CsAsH in #12 by PBEsol → harmonic average of the effective mass of holes over crystal directions 0.463 m0, GH 6.54 GPa, E_VRH 16.45 GPa, ν (Hill average) 0.257, polycrystalline longitudinal elastic wave velocity vl 2.177 km/s
tetragonal bismuth oxybromide by PET-MAD-S 1.6+D3(BJ) (machine-learned potential) → cell volume per atom 20.8 Å3/atom [experiment: volume 20.64 Å³/atom (diffraction)]
YAuBi2, slab model of the (101) surface, ~8 Å slab cut parallel to {112} of the tetragonal parent structure, with P occupying the outermost Bi sites by HSE06 → computed bandgap energy 0.00 eV
(10-10) CdCo2F6 surface in #162, 4.5 Å thick by r2SCAN → net magnetic moment μ 0.67 μB per atom